When Ca1 Lu1 Sc1 Se2 Te2 [P2/m] is calculated with DFT (PBEsol), the ρ is 5.654 g/cc, the mean nearest-neighbor separation is 2.777 Å, the lattice parameter a is 6.854 Å, the lattice parameter b is 4.115 Å, the c-axis lattice parameter is 7.175 Å and the angle between the a and c axes of the conventional cell is 102.3 degrees.
We ran AM05 on La1 Sr1 [Cmmm] and found that its heat of formation is 0.12 eV per atom.
We ran SevenNet-l3i5 (machine-learned potential) on Hf1 O6 Pb2 Sn1 [I4/m] ((100) biaxial strain, ε = -0.8%) and found that its strain energy per atom is 1.544 meV per atom and its average in-plane stress (σxx + σyy)/2 (tensile > 0) is -2.214 GPa.
In the lab, Co (Fm-3m) shows a Young's modulus of 199.7 GPa (β (fcc), 298 K) and a Poisson's ratio of 0.337 (β (fcc), 298 K). In the lab, Co (P63/mmc) shows a longitudinal speed of sound of 5.88 km/s (293 K) and a transverse speed of sound of 3.1 km/s (293 K). In the lab, Co (ε, hexagonal, P63/mmc) shows a shear modulus of 76 GPa. When Co [Fm-3m] is calculated with PET-OMat-S (machine-learned potential), the Hill-averaged shear modulus GH is 97.31 GPa, the Hill-averaged Young's modulus is 244.9 GPa, the total energy relative to the hexagonal close-packed (A3) phase is 17.66 meV per atom, the Poisson's ratio (Voigt–Reuss–Hill average) is 0.258, the longitudinal wave velocity of the polycrystalline aggregate is 5.757 km/s and the vt (polycrystal) is 3.287 km/s.
When ordered PbS0.25Se0.25Te0.5 [Pm] (pressurized to 0.5 GPa) is calculated with DFT (PBE), the calculated VBM–CBM gap is 0.63 eV.
When unstrained TiO2 (I41/amd) is measured, the volume is 11.17 Å³/atom (diffraction). When anatase TiO2 [I41/amd] (+1.5% biaxial strain in the (001) plane) is calculated with DFT (PBE), the atomic volume is 11.8 Å^3/atom.
We ran DFT (r2SCAN) on Mo3 Re1 S8 [P-6m2] (under uniaxial strain of +2% in the [11-20] direction) and found that its density of electronic states g(E) within roughly 0.4 eV on either side of the Fermi level is 0.249 states/eV per atom.
We ran EAM (force field) on Fe1 Ni3 Pd3 Pt1 [P-4m2] and found that its elastic stiffness c44 is 79.20 GPa.
When Cu1 Mg2 O4 Zn1 [P4mm] is calculated with SevenNet-l3i5 (machine-learned potential), the atomic volume is 9.7 Å^3/atom.
We ran DFT (PBE) on In1 Nb1 O2 S2 [Cmmm] and found that its heat of formation is -1.32 eV per atom.
When Co3NiSi4 [R3] is calculated with DFT (PBE), the heat of formation is -0.57 eV per atom.
We ran DFT (r2SCAN) on PtTe2 [P-3m1] and found that its density of electronic states g(E) within roughly 0.2 eV on either side of the Fermi level is 0.401 states/eV per atom.
We ran SevenNet-l3i5+D3(BJ) (machine-learned potential) on ScAl3O6 [R3] and found that its atomic volume is 9.3 Å^3/atom.
We ran PBE+D3(BJ) on As [Cmce] (at 2 GPa) and found that its longest As bond length in the first coordination shell is 2.505 Å and its volumetric strain is -4.787 %.
When N5 Ta4 W1 [P-6m2] (under uniaxial strain of +2% in the [0001] direction) is calculated with DFT (r2SCAN), the lattice parameter a is 2.919 Å, the c-axis lattice parameter is 14.67 Å, the ρ is 15.01 g/cc, the mean nearest-neighbor separation is 2.228 Å, the shortest center-to-vertex distance in the N coordination polyhedron is 2.212 Å and the longest N bond length in the first coordination shell is 2.246 Å.
We ran DFT (PBE) on Co3 Ga2 Mn1 V2 [Pn-3m] and found that its net magnetic moment μ is 0.25 μ_B/atom.
We ran DFT (r2SCAN) on Ga1 Ge1 O1 Sc1 [R-3m] (keeping the ScAlGeO lattice) and found that its calculated VBM–CBM gap is 0.00 eV.
We ran DFT (r2SCAN) on Ge1 Nb1 O6 Si1 [P2] and found that its density of electronic states g(E) within roughly 0.2 eV on either side of the Fermi level is 0.247 states/eV per atom.
We ran r²SCAN+D3(BJ) on a 2D sheet of tin(IV) sulfide (SnS2) (uniaxial strain εxx = +4%, x ∥ shortest lattice vector) and found that its electron affinity is 5.44 eV.
In the lab, unstrained SiC (4H, P63mc) shows a band gap of 3.23 eV (300 K). We ran TASK on 4H-SiC [P63mc] (+3% biaxial strain in the (0001) plane) and found that its calculated VBM–CBM gap is 2.78 eV.
When O6 Pb1 Sn2 Sr1 [P4/mmm] is calculated with DFT (PBE), the atomic volume is 14.0 Å^3/atom.
When TeSe5 [C2] (C2 order with 33% unlike pairs) is calculated with PET-OMAD-S+D3(BJ) (machine-learned potential), the heat of formation is 0.01 eV per atom.
We ran DFT (PBE) on zinc tin trioxide (ZnSnO3) [C2/m] (under uniaxial strain of +3% in the [001] direction) and found that its strain energy per atom is 3.659 meV per atom and its uniaxial stress σ (positive in tension) is 3.304 GPa.
When CdSe (P63mc) is measured, the volume is 28.05 Å³/atom (diffraction). We ran WC on CdSe [Fm-3m] and found that its atomic volume is 22.2 Å^3/atom.